Calculated properties

calcite LuBO3 (space group #167) by r2SCAN+rVV10 -> mean atomic volume 11.2 A^3/atom [experiment: volume = 11.31 Å³/atom (diffraction)]
Mg3Pd13Sb2 (space group #139) by r²SCAN -> mean atomic volume 16.5 A^3/atom
LaMg2Si2 (space group P4/mmm) by r²SCAN -> mean atomic volume 21.6 A^3/atom
CaMgF4 (space group #15) by r²SCAN -> mean atomic volume 12.2 A^3/atom